Computed values

Calculations on In2Al5BN8 (P3m1) (P = 3 GPa) with PET-MAD-S 1.6 (machine-learned potential) yield an atomic volume of 10.9 Å^3/atom.

Calculations on Pb2GeSiO8 (Cmm2) with r2SCAN meta-GGA yield a compression modulus of 192 GPa.

With DFT (PBE), we obtain for Pd2SeTe (P-6m2) a c33 of 151.0 GPa, a c44 of 7.27 GPa, a Poisson's ratio (Voigt–Reuss–Hill average) of 0.447, an isotropic aggregate VP of 3.748 km s⁻¹, a transverse elastic wave velocity in the polycrystal of 1.157 km s⁻¹ and a ΘD (elastic) of 143.5 K.

Calculations on the indium aluminum oxide InAlO3 (P63/mmc) with DFT (PBE) yield an electron effective mass of 0.26 m_0.

Calculations on Mo2S3Se (P3m1) with vdW-DF-cx yield a hole eff. mass (directional harmonic avg.) of 0.828 m_0.

Calculations on the cadmium mercury sulfide Cd5HgS6 (P-3m1) with DFT (PBEsol) yield a cell length a of 3.829 Å, a unit cell dimension c of 18.78 Å, a calculated density of 6.649 g cm⁻³ and an avg. NN distance rNN of 2.704 Å.

With CHGNet 0.3.0 (machine-learned potential), we obtain for Zn4Se3S (Pm-3m) an atomic volume of 18.5 Å^3/atom.

Calculations on the strontium tin titanium oxide Sr2SnTiO6 (I4/m) (-1% (100) biaxial strain) with DFT-LDA yield an atomic volume of 12.1 Å^3/atom.

Calculations on an isolated sheet of GeSSe (lattice fixed to that of SnSSe) with PET-MAD-S 1.6 (machine-learned potential) (remark: without LO-TO splitting) yield a top zone-centre optical mode of 325 cm-1.

With rigid-ion Morse (force field), we obtain for the barium zirconium titanium oxide Ba2ZrTiO6 (P4/mmm) (under uniaxial strain of +0.5% in the [001] direction) an atomic volume of 13.9 Å^3/atom.

Calculations on Na4LiBr5 (I4/mmm) (+0.5% uniaxial strain along [001]) with HSEsol yield a calculated band gap of 5.12 eV.

In experiments on Bi2Te2S (R-3m), the volume is 32.48 Å³/atom (diffraction). With DFT-LDA, we obtain for Bi2Te2S (R-3m) an atomic volume of 30.2 Å^3/atom.

Calculations on YLuSe2F2 (R-3m) (-0.8% (0001) biaxial strain) with MACE-MPA-0 (machine-learned potential) yield an atomic volume of 21.1 Å^3/atom.

With WC, we obtain for CrB-type VB (+0.75% (001) biaxial strain) a density of electronic states g(E) within roughly 0.2 eV on either side of the Fermi level of 0.312 states/eV per atom and a ⟨vF⟩ of 3.859 10⁵ m/s.

With DFT-LDA, we obtain for Li6S2HI (C2) (+3% biaxial strain in the (001) plane) a calculated band gap of 2.94 eV.

With DFT (PBE), we obtain for the yttrium scandium nitride YSc2N3 (C2/m) a formation energy of -1.78 eV/atom.